[DFT (r2SCAN)] NbSnO4 in P2_13: atomic volume = 14.7 Å³ per atom
[DFT (LDA)] 1T-TiS2: atomic volume = 17.3 Å³ per atom; vs measured: volume 18.96 Å³/atom (diffraction)
[DFT (r2SCAN)] wolframite-type GaNbO4: atomic volume = 10.6 Å³ per atom; vs measured: GaNbO4 (C2): volume 12.59 Å³/atom (diffraction)
[DFT (r2SCAN)] Zn3PdCu4 in Im-3m: atomic volume = 12.7 Å³ per atom
[BEEF-vdW] MoAl3 in Fmmm: atomic volume = 15.2 Å³ per atom; vs measured: MoAl3 (Cm): volume 15.11 Å³/atom (diffraction)
[MACE-MPA-0 (machine-learned potential)] Co5Al4Sn in P4/mmm: atomic volume = 12.2 Å³ per atom
[rMS-RPBEl] H-phase Ti2AlC: atomic volume = 14.0 Å³ per atom
[rigid-ion Morse (force field)] Ba3SiO5 in P-43m: atomic volume = 19.0 Å³ per atom; vs measured: Ba3SiO5 (I4/mcm): volume 16.62 Å³/atom (diffraction)
[PET-MAD-S 1.6 (machine-learned potential)] CaHfV2O8 in I-4m2: atomic volume = 12.5 Å³ per atom
[BEEF-vdW] CsVCl6 in R-3: atomic volume = 31.1 Å³ per atom
[SOGGA11] Hf3SnS8 in P2: atomic volume = 22.6 Å³ per atom
[hybrid DFT (HSE06)] TaRh in P4/nmm: atomic volume = 16.0 Å³ per atom
[MS-PBEl] AlTe in Fm-3m, [001] axis strained uniaxially by +1.5%: atomic volume = 24.8 Å³ per atom
[PET-OMat-S (machine-learned potential)] NaAgLiSb in P6_3mc: atomic volume = 22.5 Å³ per atom
[DFT-PBEsol] Cd2SSe in R3m, +3% biaxial strain in the (0001) plane: atomic volume = 27.4 Å³ per atom
[DFT (LDA)] K6Hg3O in C2/m: atomic volume = 33.2 Å³ per atom
[r2SCAN-L] V7Rh in Im-3m: atomic volume = 13.3 Å³ per atom
[DFT (r2SCAN)] Ti8PbGe3 in Imm2, at 7.5 GPa: atomic volume = 15.6 Å³ per atom
[DFT (r2SCAN)] RuGa2 in Fddd: atomic volume = 14.0 Å³ per atom
[DFT (r2SCAN)] Ti3Mo3IrAl in R3: atomic volume = 15.4 Å³ per atom
[mBEEF] ZrMoC2 in R3m: atomic volume = 11.5 Å³ per atom
[PET-OMAD-S (machine-learned potential)] AuGa2AlAs4 in I-42m: atomic volume = 22.9 Å³ per atom
[HISS] Zr2MoAu in Fm-3m, (001)-plane biaxial strain: +2%: atomic volume = 19.3 Å³ per atom
[HSEsol] Ba4Mn4Sn3Ge in I4mm (remark: not the ground state; doubtful): atomic volume = 30.0 Å³ per atom